| compound | symmetry | case | theory | result | experiment |
|---|---|---|---|---|---|
| SrSb$_2$S$_4$ | R$\bar{3}$m, No. 166 | - | r2SCAN+rVV10 | density ρ 4.31 g/cc; ΔE vs. competing phases 138 meV per atom; cohesive energy 3.66 eV/atom | - |
| K$_3$Sn$_3$BiAs$_2$ | Cmc2$_1$, No. 36 | - | r2SCAN with spin-orbit coupling | Rashba coupling strength α$_R$ at the bottom of the conduction band in r2SCAN 1.79 eV Å; fraction of the CBM spin texture along a single axis (r2SCAN) 78 %; overall single-axis fraction of the CBM spin texture (r2SCAN) 76 %; ΔE$_{valley}$ (VBM, r2SCAN) 0.000 meV | - |
| Sr$_8$Al$_{12}$O$_{21}$Te$_2$ | Cm, No. 8 | - | r2SCAN with independent particles and HSE06's gap | ε$_∞$ (IPA) 3.41; spread of the absorption onset energy E$_{onset}$ between polarisations 1.36 eV; photovoltaic efficiency limit for an absorber thickness of 500 nm 14.6 %; optical absorption coefficient α at 589 nm 0.20 per μm | - |
| SrSbS2F | P21/m | - | r2SCAN+rVV10 | E$_f$ -1.99 eV/atom | - |
| WAl2 | I4/mmm | - | r2SCAN meta-GGA | magnetization M 0.00 μB/atom | - |
| VRuP | Pnma | - | r2SCAN meta-GGA | density ρ 7.65 g/cc; cohesive energy 5.58 eV/atom; total density of states (TDOS) at E$_F$ 0.27 per eV per atom | - |
| Tl$_2$PbHfSe$_4$ | C2/c, No. 15 | - | r2SCAN+rVV10 | mean effective mass m* of the heavier charge carrier 0.32 m_e | - |
| NaLi$_3$TiO$_4$ | I4/m, No. 87 | - | r2SCAN+rVV10 | density ρ 2.66 g/cc; ΔE vs. competing phases 6 meV per atom; cohesive energy 5.02 eV/atom | - |
| Sc$_4$Se$_4$S | I4/m, No. 87 | - | r2SCAN meta-GGA | total solar absorptance of a smooth, flat surface 65 %; daylight transmittance at a film thickness of 200 nm 10 % | - |
| SrMg$_2$Sb$_2$ | P$\bar{3}$m1, No. 164 | - | r2SCAN+rVV10 | density ρ 4.20 g/cc; ΔE vs. competing phases -121 meV per atom; cohesive energy 3.16 eV/atom | density = 4.2 g/cm³ (Al2CaSi2 type, X-ray density) |
| ordered Zr$_{0.5}$Ti$_{0.5}$N | R$\bar{3}$m, No. 166 | - | PBEsol, quasi-harmonic to first order | orientationally averaged linear TEC α at room temperature (GGA-PBEsol) 7.2 ppm/K; DFT-PBEsol average linear TEC in the range 300–1000 K 8.6 ppm/K; GGA-PBEsol mean Grüneisen coefficient at room temperature 1.90; isochoric thermal pressure coefficient at room temperature calculated with the PBEsol functional 5.79 MPa/K | - |
| HgAl2S4 | I-4 | - | HSE06 hybrid DFT | calculated smallest direct gap 3.28 eV | - |
| calcium cyanamide | R$\bar{3}$m, No. 166 | - | r2SCAN+rVV10 with independent particles and HSE06's gap, at 589 nm | birefringence at 589 nm (if below the direct band gap) 0.603; refractive index n at 589 nm (below the direct band gap) 1.87 | - |
| Cs$_2$CrSnBr$_6$ | P4/mmm, No. 123 | - | r2SCAN+rVV10 | density ρ 4.50 g/cc; ΔE vs. competing phases 42 meV per atom; cohesive energy 3.16 eV/atom | - |
| potassium trifluorostannate(II) | P$\bar{1}$, No. 2 | - | r2SCAN meta-GGA | magnetization M 0.00 μB/atom | - |
| cubic zinc(II) selenide | - | - | r2SCAN meta-GGA | magnetization M 0.00 μB/atom | - |
| NaLiTa$_2$N$_4$ | R$\bar{3}$m, No. 166 | - | r2SCAN meta-GGA | density ρ 8.34 g/cc; ΔE vs. competing phases 25 meV per atom; cohesive energy 5.89 eV/atom | - |
| Ca$_2$Mg$_3$Ag | P6$_3$/mmc, No. 194 | - | r2SCAN meta-GGA | density ρ 2.78 g/cc; ΔE vs. competing phases 20 meV per atom; cohesive energy 2.21 eV/atom; total density of states (TDOS) at E$_F$ 0.66 per eV per atom | - |
| Cs$_3$Sn$_2$Br$_7$ | I4/mmm, No. 139 | - | r2SCAN+rVV10 | atomic volume 40.5 Å³/atom | - |
| Ac$_3$GaO$_6$ | Cmc2$_1$, No. 36 | - | r2SCAN, averaged at 300 K | average hole effective mass 5.05 m_e | - |
| NaTa(BO3)2 | P-31c | - | HSE06, on the structure from r2SCAN, of the electrons alone, at long wavelengths | Δn (HSE06) 0.238; HSE06 refractive index 1.764 | - |
| BaCuGe | P6$_3$/mmc, No. 194 | - | r2SCAN meta-GGA | room-temperature resistivity 30.7 uOhm cm | - |
| Ti$_3$Nb$_3$HgIn | P4mm, No. 99 | - | r2SCAN meta-GGA | atomic volume 18.3 Å³/atom | - |
| Mg$_2$PCl | Pmc2$_1$, No. 26 | - | r2SCAN meta-GGA | E$_f$ -1.15 eV/atom | - |
| ZrAu2 | I4/mmm | - | r2SCAN meta-GGA | density ρ 14.31 g/cc; ΔE vs. competing phases -36 meV per atom; cohesive energy 4.82 eV/atom; total density of states (TDOS) at E$_F$ 0.34 per eV per atom | - |
| Be$_2$ThB$_2$O$_7$ | Pnma, No. 62 | - | HSE06 hybrid DFT | calculated band-gap energy 6.28 eV | - |
| KSrCl$_3$ | P3m1, No. 156 | - | HSE06 hybrid DFT | magnetization M 0.00 μB/atom | - |
| yttrium(III) chloride | R$\bar{3}$c, No. 167 | - | r2SCAN+rVV10 | atomic volume 27.4 Å³/atom | YCl3 (C2/m): volume = 31.05 Å³/atom (diffraction) |
| colquiriite lithium calcium aluminum fluoride | - | - | DD-RSH-CAM | calculated energy by which the lowest direct gap exceeds the band gap with the DD-RSH-CAM functional 0.06 eV | - |
| LaLuCCl2 | P3m1 | - | r2SCAN+D4 with independent particles and r2SCAN+D4's gap, where absorption reaches 1 per μm | threshold energy hν for an absorption coefficient of 1 per micron 1.12 eV | - |
| CaLaInBr6 | P-6 | - | HSE06 hybrid DFT | calculated smallest direct gap 3.50 eV | - |
| stannous tungstate | Cc, No. 9 | gap: G0W0 | G0W0 from r2SCAN | calculated lowest direct QP bandgap (G0W0, before subtracting the exciton binding energy) 2.33 eV | - |